Relaxed structures from a DFT study of vanadium (V, which isn't a vacancy) on Pb's site in PbZrO3 (Pbam)

They can include metastable forms and reference structures, such as a clean host or a free molecule. Learned potentials proposed many of the starting structures, and made any amorphous part.

A periodic cell (O48Pb15VZr16, charge -2, atomic moments summing to 2.5 μB), relaxed in r2SCAN with forces of up to 0.14 eV/Å left:
80
Lattice="-5.9157 0 8.2202 5.9157 0 8.2202 0 11.8259 0" pbc="T T T"
O -0.036 8.824 1.711
O 0.239 2.714 1.92
Zr 1.432 4.423 2.048
Zr -1.418 7.413 2.03
O -0.104 5.803 2.217
O -0.248 11.551 2.164
O -1.494 1.331 4.093
V 0.191 2.623 4.079
O 1.719 4.037 4.085
Pb -1.764 4.662 4.053
Pb 1.811 7.373 4.14
O -1.664 7.685 4.093
O 1.261 10.057 4.089
Pb -1.215 10.597 4.119
O -3.003 5.937 5.849
O 2.943 5.927 5.753
O -0.027 5.862 5.934
O -0.186 11.595 6.012
O 3.001 11.782 6.015
Zr 4.357 1.483 6.123
Zr 1.449 4.41 6.126
Zr 1.541 10.388 6.119
O -3.02 0.012 6.215
Zr -1.495 1.502 6.158
O 0.196 2.756 6.23
Zr -1.399 7.393 6.162
Zr -4.386 10.371 6.166
O -2.81 3.07 6.402
O 3.158 3.109 6.429
O -3.112 8.745 6.378
O 2.752 8.719 6.351
O -0.085 8.875 6.465
Pb -1.2 10.43 8.035
O 4.756 1.153 8.148
Pb -4.654 1.462 8.102
Pb -1.762 4.409 8.177
Pb 4.15 4.403 8.209
O -4.155 4.752 8.209
O 1.74 4.752 8.19
O -1.77 7.019 8.207
O 4.146 7.032 8.192
Pb -4.172 7.465 8.242
Pb 1.736 7.488 8.214
O -4.746 10.682 8.202
O 1.194 10.701 8.197
O -1.145 1.182 8.258
Pb 1.296 1.458 8.322
Pb 4.7 10.412 8.371
O 3.161 3.131 10.014
O -2.695 3.174 10.015
O -3.102 8.779 10.006
O 2.887 8.842 9.974
O -0.065 8.899 10.02
O 0.268 2.736 10.099
O 2.773 0.131 10.219
Zr 4.42 1.497 10.249
Zr 1.402 4.467 10.248
O -3.022 0.046 10.333
Zr -1.579 1.459 10.275
Zr -1.424 7.424 10.251
Zr -4.388 10.378 10.286
Zr 1.513 10.363 10.257
O -0.136 5.805 10.391
O 2.841 6.001 10.535
O -3.029 5.969 10.628
O -0.074 11.775 10.655
Pb 1.171 1.518 12.242
Pb -1.742 4.474 12.241
O -1.303 1.862 12.308
O 1.572 4.119 12.306
O -1.645 7.735 12.308
O 1.395 10.018 12.313
Pb 1.812 7.434 12.39
Pb -1.143 10.371 12.404
O -0.007 11.822 13.968
O -0.027 5.9 14.226
Zr 1.41 4.441 14.36
Zr -1.418 7.397 14.38
O -0.163 8.986 14.525
O 0.19 2.805 14.582

A periodic cell (O96Pb31VZr32, atomic moments summing to 2.7 μB), relaxed in r2SCAN:
160
Lattice="0 11.8259 -8.2202 0 -11.8259 -8.2202 -11.8314 0 -8.2202" pbc="T T T"
O -8.993 0.07 -22.239
O -11.764 0.097 -22.1
O -10.469 -1.689 -20.549
V -10.352 0.381 -20.548
O -10.196 4.066 -20.549
O -11.767 0.097 -18.998
O -5.969 -0.018 -18.868
O -8.995 0.072 -18.86
O -11.823 -5.889 -18.661
O -11.805 5.935 -18.639
Zr -10.424 -7.38 -18.491
Zr -7.501 1.452 -18.515
Zr -10.426 4.396 -18.528
Zr -10.348 -1.537 -18.419
O -9.063 -3.077 -18.25
O -5.749 2.815 -18.26
O -11.667 -9.002 -18.237
O -6.113 -2.84 -18.235
O -8.697 3.106 -18.245
O -11.753 2.906 -18.116
O -7.161 1.139 -16.461
Pb -10.084 7.36 -16.499
Pb -10.648 -10.288 -16.441
Pb -7.667 -7.463 -16.428
O -10.046 -7.039 -16.442
O -7.704 -4.788 -16.441
Pb -10.087 -4.465 -16.38
Pb -7.122 -1.556 -16.41
O -4.746 -1.154 -16.442
O -10.673 -1.107 -16.432
O -1.176 1.062 -16.446
Pb -10.65 1.536 -16.439
Pb -4.722 1.53 -16.45
Pb -7.663 4.36 -16.448
O -10.046 4.786 -16.437
O -7.704 7.038 -16.438
O -11.754 -8.919 -14.766
O -2.803 3.065 -14.697
O -8.7 -8.724 -14.639
O -9.071 -3.098 -14.634
O -3.175 -3.113 -14.622
O -6.122 -2.813 -14.631
O -0.237 -2.753 -14.575
O -11.667 2.824 -14.641
O -5.747 2.814 -14.643
O -8.69 3.103 -14.605
O -9.064 8.747 -14.629
Zr -10.343 10.29 -14.461
Zr -7.499 -10.371 -14.362
Zr -4.502 -7.39 -14.388
Zr -7.343 -4.457 -14.374
Zr -10.303 -1.476 -14.371
Zr -4.371 -1.457 -14.386
Zr -7.463 1.458 -14.384
Zr -10.423 4.445 -14.388
Zr -4.495 4.427 -14.396
Zr -7.337 7.362 -14.383
Zr -10.424 -7.43 -14.349
O -2.888 -0.064 -14.263
Zr -1.482 1.478 -14.327
O -11.796 -5.885 -14.244
O -5.912 -5.91 -14.223
O -8.875 -0.016 -14.217
O -11.818 5.941 -14.22
O -5.922 5.901 -14.224
O -8.887 -5.904 -14.021
O -2.955 -5.917 -13.996
O -5.91 0.004 -14.035
O -8.898 5.926 -13.98
O -2.958 5.9 -14.02
Pb -4.798 -10.343 -12.328
O -7.212 -9.945 -12.329
O -4.277 -7.768 -12.329
Pb -7.732 -7.39 -12.322
Pb -1.815 -7.397 -12.328
Pb -10.051 -4.479 -12.332
Pb -4.13 -4.449 -12.333
O -7.548 -4.075 -12.33
O -1.658 -4.057 -12.329
O -10.512 -1.847 -12.33
O -4.585 -1.817 -12.33
Pb -7.068 -1.464 -12.331
Pb -1.24 -1.444 -12.347
Pb -10.701 1.461 -12.329
Pb -4.729 1.476 -12.317
O -7.25 1.821 -12.329
O -1.645 1.886 -12.331
O -4.273 4.048 -12.329
O -10.225 4.08 -12.329
Pb -7.729 4.403 -12.329
Pb -1.822 4.41 -12.317
Pb -10.019 7.328 -12.331
Pb -4.111 7.361 -12.331
O -7.548 7.746 -12.33
O -4.618 9.979 -12.33
Pb -7.117 10.326 -12.331
O -2.957 -5.916 -10.663
O -8.901 5.927 -10.679
O -8.89 -5.902 -10.638
O -5.917 0 -10.626
O -2.962 5.903 -10.64
O -5.919 -5.915 -10.438
O -8.88 -0.014 -10.44
O -2.908 -0.046 -10.396
O -5.927 5.897 -10.435
Zr -1.554 -10.374 -10.269
Zr -4.502 -7.388 -10.27
Zr -7.343 -4.455 -10.286
Zr -1.437 -4.447 -10.282
Zr -10.306 -1.478 -10.288
Zr -4.371 -1.459 -10.273
Zr -7.466 1.457 -10.274
Zr -1.482 1.474 -10.333
Zr -4.498 4.429 -10.261
Zr -7.34 7.363 -10.276
Zr -1.419 7.372 -10.275
Zr -4.41 10.346 -10.285
O -0.23 -2.762 -10.069
O -8.69 3.103 -10.053
O -2.79 -8.754 -10.008
O -9.07 -3.097 -10.025
O -3.172 -3.109 -10.034
O -6.122 -2.813 -10.028
O -5.74 2.805 -10.027
O -2.794 3.077 -9.975
O -3.157 8.736 -10.037
O -0.207 9.019 -10.046
Pb -1.299 10.316 -8.273
Pb -1.736 -7.477 -8.195
O -4.171 -7.038 -8.226
O -1.776 -4.743 -8.224
Pb -4.174 -4.393 -8.214
Pb -7.121 -1.555 -8.249
Pb -1.296 -1.517 -8.164
O -4.748 -1.151 -8.217
O -10.675 -1.11 -8.226
O -7.157 1.139 -8.199
O -1.178 1.066 -8.213
Pb -4.723 1.524 -8.208
Pb -1.735 4.348 -8.246
O -4.172 4.783 -8.213
O -1.774 7.084 -8.214
Pb -4.176 7.436 -8.224
O -3.157 -3.091 -6.401
O -6.114 -2.838 -6.422
O -0.207 -2.807 -6.396
O -5.75 2.815 -6.397
O -2.789 3.072 -6.43
Zr -1.419 -4.458 -6.163
Zr -4.409 -1.48 -6.154
Zr -1.554 1.453 -6.17
Zr -1.437 7.377 -6.158
O -2.971 -0.022 -6.031
O -5.968 -0.018 -5.791
O -0.009 -0.003 -5.771
O -1.642 -4.089 -4.11
Pb -1.176 -1.48 -4.112
O -1.349 1.828 -4.109
O -0.011 -0.003 -2.448
O -2.973 -0.021 -2.186

A periodic cell (O48Pb15VZr16, atomic moments summing to 2.7 μB), relaxed in r2SCAN with forces of up to 0.19 eV/Å left:
80
Lattice="-5.9157 0 8.2202 5.9157 0 8.2202 0 11.8259 0" pbc="T T T"
O 0.128 2.887 1.642
O -0.141 8.985 1.819
Zr -1.391 7.395 2.042
Zr -1.459 1.476 2.068
Zr 1.435 4.41 2.075
O 0.019 5.898 2.216
O 0.062 0.026 2.395
O -1.251 1.864 4.114
O 1.554 3.818 4.091
Pb -1.788 4.514 4.091
Pb 1.794 7.475 4.063
O -1.637 7.723 4.095
O 1.374 9.964 4.098
Pb -1.099 10.43 4.129
V 0.787 1.852 4.555
O 0.132 0.12 5.674
O 2.995 5.841 5.714
O -2.906 5.873 5.789
O 0.035 5.938 5.977
O -2.83 11.724 6.001
O 3.1 11.73 6.027
Zr 1.462 4.483 6.145
Zr 1.562 10.409 6.135
Zr -1.556 1.459 6.196
Zr 4.406 1.473 6.151
Zr -1.399 7.411 6.153
Zr -4.356 10.36 6.154
O 0.212 2.801 6.319
O -0.224 9.082 6.349
O -2.808 3.04 6.421
O 3.096 3.009 6.417
O -3.183 8.665 6.354
O 2.724 8.693 6.368
O -1.133 1.123 8.2
O 4.752 1.086 8.206
Pb 1.273 1.545 8.249
Pb -4.703 1.57 8.195
Pb 4.207 4.334 8.242
Pb -1.77 4.414 8.206
O -4.118 4.801 8.22
O 1.74 4.758 8.191
O -1.768 7.062 8.213
O 4.143 7.058 8.198
Pb -4.182 7.472 8.241
Pb 1.766 7.487 8.232
Pb 4.727 10.33 8.229
O -4.699 10.632 8.202
O 1.194 10.693 8.199
Pb -1.2 10.313 8.277
O 0.215 2.799 10.043
O -2.771 3.064 9.977
O 3.137 3.065 10.001
O 2.802 8.738 10.009
O -0.146 8.983 10.027
O -3.15 8.694 10.055
Zr -1.529 1.472 10.272
Zr 1.436 4.457 10.263
Zr -1.415 7.391 10.275
Zr -4.357 10.415 10.289
Zr 1.578 10.378 10.27
O 3.005 0.009 10.412
O -0.039 5.869 10.434
O -2.83 11.742 10.351
O 0.055 0.009 10.625
O 2.974 5.895 10.617
O -2.937 5.851 10.69
Pb 1.181 1.487 12.252
O -1.29 1.811 12.314
O 1.622 4.085 12.326
Pb -1.715 4.486 12.283
O -1.637 7.758 12.319
O 1.376 9.985 12.31
Pb 1.823 7.437 12.364
Pb -1.135 10.371 12.36
O 0.098 0.038 13.996
O 0.02 5.946 14.2
Zr 1.425 4.469 14.376
Zr -1.426 7.397 14.374
O -0.21 9.037 14.555
O 0.153 2.873 14.667

A periodic cell (O96Pb31VZr32, charge +2, atomic moments summing to 0.9 μB), relaxed in r2SCAN:
160
Lattice="0 11.8259 -8.2202 0 -11.8259 -8.2202 -11.8314 0 -8.2202" pbc="T T T"
Zr -10.255 -1.429 -22.556
O -11.479 0.497 -21.915
O -10.545 3.281 -20.589
O -10.504 -1.848 -20.541
V -11.317 1.616 -20.418
O -11.556 0.35 -19.111
O -5.84 0.036 -18.856
O -11.8 5.867 -18.765
O -11.818 -5.871 -18.646
O -8.735 -0.121 -18.598
Zr -10.424 -7.377 -18.498
Zr -10.249 -1.458 -18.513
Zr -7.452 1.459 -18.517
Zr -10.398 4.356 -18.465
O -9.11 -3.108 -18.256
O -6.133 -2.81 -18.261
O -11.697 -8.969 -18.18
O -11.75 2.834 -18.198
O -5.772 2.862 -18.204
O -8.747 3.015 -18.176
Pb -10.584 -10.266 -16.469
O -10.695 -1.135 -16.47
Pb -4.724 1.541 -16.458
O -10.127 4.756 -16.476
Pb -7.657 -7.471 -16.449
O -10.088 -7.024 -16.41
O -7.735 -4.799 -16.42
Pb -10.105 -4.414 -16.439
Pb -7.129 -1.499 -16.444
O -4.723 -1.188 -16.429
O -1.175 1 -16.426
O -7.092 1.109 -16.436
Pb -10.588 1.527 -16.41
Pb -7.64 4.339 -16.425
O -7.737 7.026 -16.445
Pb -10.103 7.444 -16.408
O -10.698 10.677 -16.384
O -8.773 -8.83 -14.728
O -11.673 2.829 -14.658
O -5.771 2.85 -14.651
O -2.842 3.013 -14.667
O -9.102 -3.152 -14.616
O -3.171 -3.123 -14.623
O -6.114 -2.845 -14.577
O -8.722 3.066 -14.648
O -9.116 8.735 -14.609
O -0.282 -2.664 -14.502
Zr -1.546 1.501 -14.462
Zr -10.404 -7.478 -14.407
Zr -4.49 -7.378 -14.376
Zr -7.365 -4.432 -14.372
Zr -10.294 -1.478 -14.38
Zr -4.35 -1.459 -14.376
Zr -7.449 1.46 -14.387
Zr -10.43 4.444 -14.378
Zr -4.504 4.451 -14.375
Zr -7.346 7.374 -14.382
Zr -7.459 -10.361 -14.349
O -8.85 -0.03 -14.254
O -8.681 11.663 -14.289
O -2.81 -0.09 -14.23
O -11.826 5.949 -14.223
O -5.918 5.932 -14.232
O -11.783 -5.938 -14.109
O -5.965 -5.944 -14.137
O -2.934 -5.909 -14.006
O -11.795 0.018 -14.003
O -5.867 0.02 -14.009
O -8.883 5.895 -14.023
O -2.916 5.866 -14.022
O -8.899 -6.045 -13.875
Pb -4.732 -10.399 -12.319
O -7.215 -10.007 -12.326
O -4.29 -7.735 -12.32
Pb -1.812 -7.362 -12.323
Pb -7.435 -7.236 -12.315
Pb -10.081 -4.477 -12.327
Pb -4.154 -4.433 -12.318
O -7.577 -4.1 -12.323
O -1.653 -4.018 -12.32
O -10.462 -1.794 -12.32
O -4.549 -1.838 -12.326
Pb -1.189 -1.631 -12.298
Pb -7.051 -1.489 -12.324
Pb -10.649 1.415 -12.339
Pb -4.787 1.488 -12.327
O -7.226 1.83 -12.323
O -1.3 1.95 -12.311
O -10.234 4.074 -12.327
O -4.326 4.084 -12.317
Pb -7.725 4.453 -12.334
Pb -1.769 4.569 -12.312
Pb -10.047 7.374 -12.33
Pb -4.111 7.434 -12.323
O -7.576 7.734 -12.326
O -4.574 9.967 -12.323
Pb -7.073 10.337 -12.34
O -8.908 -6.051 -10.794
O -2.942 -5.906 -10.642
O -11.786 0.022 -10.641
O -5.871 0.018 -10.646
O -8.874 5.888 -10.64
O -2.916 5.859 -10.619
O -5.976 -5.954 -10.505
O -2.833 -0.103 -10.431
O -8.834 -0.047 -10.39
O -5.92 5.932 -10.405
Zr -1.529 -10.373 -10.274
Zr -7.366 -4.429 -10.273
Zr -1.434 -4.43 -10.256
Zr -10.296 -1.474 -10.254
Zr -4.372 -1.473 -10.264
Zr -7.449 1.458 -10.263
Zr -4.518 4.455 -10.273
Zr -7.351 7.377 -10.266
Zr -1.392 7.352 -10.275
Zr -4.373 10.349 -10.271
Zr -4.482 -7.381 -10.247
Zr -1.615 1.498 -10.152
O -6.116 -2.85 -10.085
O -0.284 -2.673 -10.132
O -3.16 8.676 -10.062
O -0.192 9.004 -10.073
O -2.8 -8.773 -9.994
O -9.108 -3.158 -10.02
O -3.177 -3.126 -10.028
O -5.776 2.851 -9.987
O -2.86 3.024 -9.956
O -8.736 3.054 -9.997
Pb -1.266 10.277 -8.259
Pb -1.697 -7.451 -8.211
O -4.188 -7.018 -8.212
O -1.725 -4.711 -8.206
Pb -4.171 -4.375 -8.188
Pb -1.255 -1.559 -8.158
Pb -7.154 -1.48 -8.18
O -4.731 -1.187 -8.215
O -7.084 1.1 -8.21
O -1.18 1.053 -8.211
Pb -4.739 1.537 -8.176
Pb -1.763 4.427 -8.179
O -4.151 4.814 -8.202
O -1.732 7.081 -8.214
Pb -4.185 7.461 -8.231
O -0.007 -8.845 -6.698
O -3.158 -3.142 -6.361
O -6.141 -2.799 -6.369
O -0.193 -2.814 -6.355
O -5.775 2.864 -6.438
O -2.79 3.075 -6.406
Zr -4.369 -1.472 -6.156
Zr -1.43 7.409 -6.161
Zr -1.39 -4.474 -6.145
Zr -1.532 1.463 -6.135
O -2.903 -0.05 -5.997
O -5.833 0.043 -5.788
O -1.638 -4.115 -4.1
Pb -1.144 -1.495 -4.096
O -1.315 1.828 -4.096
O -2.901 -0.06 -2.209

A periodic cell (O48Pb15VZr16, charge +2, atomic moments summing to 0.9 μB), relaxed in r2SCAN with forces of up to 0.47 eV/Å left:
80
Lattice="-5.9157 0 8.2202 5.9157 0 8.2202 0 11.8259 0" pbc="T T T"
O -0.028 11.775 1.774
Zr 1.448 4.454 2.041
Zr -1.415 7.354 2.028
O -0.207 8.993 2.007
Zr 1.537 10.471 2.135
O 0.163 2.818 2.282
O 0.019 5.915 2.285
Pb 1.74 7.364 3.988
O 1.831 1.144 4.088
V 0.674 2.288 4.132
O 1.586 4.026 4.131
Pb -1.862 4.594 4.067
O -1.644 7.722 4.113
Pb -1.191 10.066 4.069
O -1.114 1.4 4.177
O 1.226 10.178 4.164
O 2.92 5.887 5.73
O -2.956 5.907 5.77
O 0.202 2.74 6.016
Zr 4.253 1.411 6.138
O -0.015 5.921 6.1
Zr -1.635 1.591 6.211
Zr 1.429 4.478 6.208
Zr -1.418 7.415 6.205
O -3.194 8.681 6.229
O -0.29 9.156 6.224
Zr 1.624 10.206 6.198
Zr -4.35 10.395 6.161
O -2.835 11.769 6.153
O 3.179 3.154 6.311
O 3.026 11.67 6.329
O -2.834 3.089 6.381
O 2.73 8.644 6.412
O -1.115 1.208 8.139
Pb -4.844 1.455 8.056
O 4.625 1.659 8.236
O -4.213 4.702 8.227
O 1.771 4.681 8.235
O 4.143 7.084 8.222
O -1.817 7.171 8.235
O -4.555 10.183 8.227
O 1.078 10.649 8.152
Pb 4.177 4.119 8.258
Pb -1.795 4.462 8.303
Pb 1.755 7.348 8.347
Pb -4.237 7.728 8.259
Pb 4.791 10.351 8.253
Pb -1.363 10.418 8.368
Pb 1.277 1.351 8.538
O -2.769 3.099 10
O 2.744 8.725 10.072
O -2.752 11.636 10.123
O 0.13 2.844 10.16
O 3.105 3.032 10.184
O -3.229 8.687 10.203
O -0.263 9.073 10.179
Zr 1.499 10.356 10.249
O 2.949 11.813 10.202
Zr 4.399 1.394 10.318
Zr -1.59 1.464 10.302
Zr 1.389 4.439 10.298
O -0.012 5.937 10.326
Zr -1.454 7.386 10.293
O 0.111 0.134 10.358
O -2.956 5.87 10.682
O 2.944 5.91 10.657
O -1.227 1.607 12.343
Pb 1.108 1.634 12.319
O 1.607 4.098 12.337
O -1.671 7.773 12.337
Pb -1.147 10.145 12.346
O 1.275 10.207 12.321
Pb 1.79 7.442 12.428
Pb -1.772 4.409 12.469
O -0.071 5.879 14.134
Zr 1.374 4.487 14.395
Zr -1.443 7.353 14.395
O -0.221 8.997 14.433
O 0.178 2.834 14.458
O 0.052 0.059 14.555

A periodic cell (O96Pb31VZr32, charge +2, atomic moments summing to 0.9 μB), relaxed in r2SCAN:
160
Lattice="0 11.8259 -8.2202 0 -11.8259 -8.2202 -11.8314 0 -8.2202" pbc="T T T"
Zr -10.272 -1.36 -22.532
O -11.643 2.818 -22.377
O -9.968 1.123 -20.603
O -10.622 -1.665 -20.507
V -11.116 2.267 -20.54
O -10.191 4.005 -20.532
O -5.876 0.04 -18.863
O -11.82 -5.871 -18.697
O -11.596 2.704 -18.643
Zr -10.399 -7.346 -18.518
Zr -10.192 -1.608 -18.493
Zr -7.521 1.427 -18.532
O -8.77 -0.172 -18.409
Zr -10.39 4.467 -18.448
O -9.1 -3.18 -18.261
O -6.15 -2.795 -18.287
O -8.637 3.121 -18.25
O -5.75 2.838 -18.249
Pb -10.679 -10.384 -16.626
Pb -7.615 -7.5 -16.452
O -10.731 -1.161 -16.53
O -7.07 1.149 -16.464
Pb -4.73 1.51 -16.5
Pb -7.646 4.339 -16.451
O -10.132 -7.074 -16.443
O -7.744 -4.789 -16.436
Pb -10.077 -4.466 -16.354
Pb -7.165 -1.472 -16.445
O -4.764 -1.154 -16.442
O -10.109 4.701 -16.443
O -7.724 7.176 -16.439
Pb -10.115 7.675 -16.393
O -10.469 10.198 -16.436
Pb -10.538 1.386 -16.176
O -8.683 -8.73 -14.679
O -3.137 -3.091 -14.66
O -0.017 -0.05 -14.663
O -8.696 3.062 -14.661
O -9.085 -3.095 -14.632
O -6.095 -2.835 -14.583
O -5.74 2.825 -14.638
O -0.221 -2.823 -14.483
O -11.642 2.834 -14.531
O -2.748 3.098 -14.46
Zr -10.36 -7.367 -14.401
Zr -4.515 -7.379 -14.376
Zr -7.337 -4.439 -14.38
Zr -10.318 -1.467 -14.401
Zr -4.382 -1.471 -14.4
O -8.886 0.012 -14.422
Zr -1.517 1.424 -14.373
Zr -7.436 1.455 -14.397
Zr -4.513 4.438 -14.387
Zr -10.407 4.465 -14.402
Zr -7.329 7.396 -14.394
O -9.142 8.676 -14.45
Zr -7.493 -10.354 -14.343
O -5.926 -5.914 -14.27
O -2.943 -0.014 -14.276
O -11.73 0.11 -14.308
O -5.9 5.939 -14.283
O -11.818 5.93 -14.194
O -8.916 -5.919 -13.985
O -2.935 -5.937 -14.016
O -5.898 0.012 -14.011
O -8.852 5.888 -13.995
O -2.944 5.913 -13.985
Pb -10.029 7.366 -12.46
Pb -1.233 -1.681 -12.388
O -10.566 -1.639 -12.355
Pb -4.789 1.474 -12.391
O -10.142 4.032 -12.35
Pb -1.852 4.552 -12.415
Pb -7.014 10.283 -12.358
Pb -4.773 -10.378 -12.291
O -7.154 -9.98 -12.331
O -4.335 -7.702 -12.337
Pb -7.659 -7.379 -12.261
Pb -1.834 -7.376 -12.28
Pb -10.02 -4.453 -12.263
Pb -4.157 -4.43 -12.29
O -7.546 -4.119 -12.34
O -1.695 -4.021 -12.33
O -4.527 -1.814 -12.336
Pb -7.007 -1.538 -12.278
O -1.087 1.419 -12.278
Pb -10.679 1.632 -12.34
O -7.246 1.815 -12.337
O -4.362 4.117 -12.33
Pb -7.692 4.45 -12.348
Pb -4.149 7.419 -12.333
O -7.516 7.729 -12.321
O -4.559 10.013 -12.331
O -8.896 -5.953 -10.688
O -2.952 -5.882 -10.668
O -5.845 0.038 -10.664
O -8.84 5.87 -10.683
O -2.94 5.902 -10.715
O -0.007 5.888 -10.476
O -5.947 -5.928 -10.412
O -2.78 -0.094 -10.382
O -5.888 5.951 -10.386
Zr -1.563 -10.375 -10.295
Zr -4.517 -7.385 -10.276
Zr -7.333 -4.416 -10.263
Zr -1.419 -4.434 -10.266
Zr -10.276 -1.469 -10.296
Zr -4.351 -1.442 -10.265
O -8.834 -0.023 -10.314
Zr -7.43 1.476 -10.274
Zr -1.632 1.581 -10.255
Zr -4.515 4.468 -10.288
Zr -7.337 7.354 -10.276
Zr -1.431 7.359 -10.274
Zr -4.386 10.351 -10.257
O -2.757 -8.694 -10.159
O -9.092 -3.151 -10.195
O -6.087 -2.817 -10.171
O -0.306 -2.642 -10.166
O -11.616 2.83 -10.208
O -0.226 9.016 -10.223
O -11.77 0.057 -10.122
O -2.82 3.09 -10.086
O -3.183 8.688 -10.05
O -3.178 -3.116 -10.03
O -5.764 2.872 -9.987
O -8.711 3.053 -10.001
O -1.113 1.207 -8.321
O -1.282 -10.174 -8.208
Pb -1.759 -7.615 -8.218
O -4.098 -7.128 -8.219
O -1.74 -4.707 -8.232
Pb -4.169 -4.366 -8.24
Pb -1.291 -1.505 -8.16
Pb -7.205 -1.411 -8.168
O -4.748 -1.18 -8.231
O -7.058 1.12 -8.213
Pb -4.74 1.531 -8.16
O -4.088 4.797 -8.226
O -1.753 7.033 -8.226
Pb -4.206 7.467 -8.211
Pb -1.78 4.448 -8.119
Pb -1.1 10.329 -8.137
O -5.779 2.858 -6.47
O -3.18 -3.123 -6.425
O -2.774 3.077 -6.405
O -6.154 -2.755 -6.327
O -0.24 -2.772 -6.324
O -8.639 -0.207 -6.289
Zr -1.423 -4.465 -6.194
Zr -4.381 -1.453 -6.182
Zr -1.532 1.444 -6.176
Zr -1.447 7.364 -6.167
O -2.879 -0.066 -6.128
O -0.004 -5.924 -5.994
O -5.83 0.071 -5.809
O -1.673 -4.033 -4.132
Pb -1.186 -1.677 -4.085
O -1.271 1.656 -4.121
O -2.942 -0.021 -2.132

A periodic cell (O48Pb15VZr16, charge +3), relaxed in HSE06 with forces of up to 0.17 eV/Å left:
80
Lattice="-5.9157 0 8.2202 5.9157 0 8.2202 0 11.8259 0" pbc="T T T"
O -0.033 11.765 1.773
Zr -1.401 7.335 2.03
O -0.198 8.973 2.015
O 0.011 5.892 2.252
O 0.179 2.809 2.373
Pb 1.783 7.395 3.973
O 1.713 1.26 4.104
V 0.61 2.37 4.134
O 1.533 3.992 4.137
Pb -1.906 4.625 4.068
O -1.635 7.686 4.113
Pb -1.153 10.021 4.075
O -1.066 1.45 4.167
O 1.241 10.216 4.16
O 2.913 5.872 5.731
O -2.969 5.918 5.786
O 0.204 2.751 5.929
Zr 4.253 1.407 6.143
O -0.022 5.904 6.11
O -2.869 11.807 6.133
Zr -1.669 1.586 6.209
Zr 1.446 4.523 6.228
Zr -1.405 7.4 6.213
O -3.171 8.704 6.217
O -0.261 9.122 6.216
Zr 1.641 10.198 6.198
Zr -4.345 10.387 6.153
O 3.185 3.147 6.297
O 2.995 11.701 6.295
O -2.829 3.095 6.351
O 2.753 8.649 6.382
Pb -4.851 1.44 8.017
O -1.122 1.29 8.119
O 4.635 1.677 8.248
O -4.217 4.647 8.232
O 1.753 4.627 8.235
O 4.149 7.124 8.22
O -1.805 7.203 8.239
O -4.558 10.17 8.219
O 1.108 10.596 8.16
Pb 4.143 4.114 8.26
Pb -1.811 4.418 8.315
Pb -4.191 7.743 8.252
Pb 4.826 10.317 8.269
Pb 1.8 7.403 8.366
Pb -1.297 10.38 8.404
Pb 1.244 1.351 8.56
O -2.764 3.103 10.024
O 2.752 8.733 10.085
O -2.786 11.671 10.131
O 0.152 2.828 10.189
O 3.122 3.026 10.199
Zr -4.451 4.491 10.247
O -3.213 8.695 10.211
O -0.255 9.052 10.183
O 2.94 11.818 10.232
O 0.086 0.112 10.293
Zr 4.375 1.374 10.288
Zr -1.596 1.466 10.299
Zr 1.384 4.447 10.299
O -0.033 5.907 10.326
Zr -1.438 7.365 10.29
Zr 1.51 10.35 10.266
Zr -4.375 10.465 10.341
O 2.939 5.911 10.632
O -2.977 5.865 10.678
O -1.261 1.577 12.341
Pb 1.072 1.661 12.321
O 1.6 4.129 12.337
O -1.669 7.734 12.333
O 1.257 10.231 12.321
Pb 1.821 7.443 12.444
Pb -1.134 10.103 12.357
Pb -1.743 4.41 12.505
O -0.092 5.852 14.154
O 0.182 2.83 14.437
Zr 1.369 4.488 14.394
Zr -1.427 7.35 14.395
O -0.202 8.974 14.419
O 0.045 0.05 14.579

A periodic cell (O48Pb15VZr16, charge +2, net moment 1 μB), relaxed in HSE06 with forces of up to 0.13 eV/Å left:
80
Lattice="-5.9157 0 8.2202 5.9157 0 8.2202 0 11.8259 0" pbc="T T T"
O -0.03 3.001 1.558
Zr 1.415 4.375 1.981
Zr -1.384 7.373 2.028
O -0.259 9.12 1.96
O 0.049 5.93 2.312
O 0.328 0.475 2.674
V 0.53 1.597 4.105
O -1.275 1.948 4.107
O 1.256 3.244 4.109
Pb -1.771 4.619 4.106
Pb 1.765 7.322 4.105
O -1.656 7.734 4.107
O 1.328 10.034 4.107
Pb -1.145 10.127 4.105
O 0.328 0.478 5.54
O 2.941 5.778 5.663
O -2.902 5.869 5.846
O 0.05 5.929 5.902
Zr 4.361 1.456 6.14
Zr 1.611 10.37 6.117
O -2.795 11.727 6.061
O 3.158 11.651 6.051
Zr 1.415 4.375 6.231
Zr -1.383 7.373 6.186
Zr -4.332 10.394 6.185
Zr -1.578 1.507 6.256
O -3.173 8.684 6.349
O -0.259 9.119 6.255
O 2.73 8.702 6.363
O -2.896 2.99 6.473
O 3.04 2.977 6.488
O -0.033 3.004 6.66
O -1.18 1.038 8.214
O 4.737 1.038 8.221
Pb -4.74 1.599 8.166
Pb -1.705 4.331 8.236
Pb 4.205 4.336 8.195
O -4.224 4.794 8.242
O 1.694 4.794 8.192
O -1.752 7.132 8.229
O 4.164 7.132 8.205
Pb -4.13 7.487 8.175
Pb 4.707 10.296 8.156
O 1.17 10.606 8.171
Pb 1.175 1.599 8.269
Pb 1.785 7.491 8.259
Pb -1.207 10.297 8.28
O -4.745 10.604 8.262
O -2.875 2.978 9.948
O 0.088 2.905 9.972
O 3.019 2.991 9.96
O -3.186 8.701 10.074
O 2.746 8.689 10.081
O -0.189 9.002 10.131
Zr 4.337 1.509 10.178
Zr -1.554 1.455 10.296
Zr 1.417 4.468 10.281
Zr -1.427 7.4 10.295
Zr -4.304 10.369 10.317
Zr 1.583 10.394 10.251
O -2.758 11.652 10.383
O 3.12 11.728 10.372
O -0.051 5.896 10.47
O 0.136 0.073 10.596
O 3.012 5.871 10.587
O -2.977 5.779 10.772
Pb 1.135 1.446 12.328
O -1.275 1.762 12.328
O 1.577 4.119 12.327
Pb -1.552 4.606 12.324
Pb 1.824 7.537 12.331
O -1.647 7.714 12.327
O 1.429 10.048 12.327
Pb -1.087 10.325 12.332
O 0.136 0.07 14.057
O -0.047 5.898 14.185
Zr 1.418 4.467 14.372
Zr -1.428 7.398 14.359
O -0.193 9.004 14.519
O 0.09 2.903 14.682
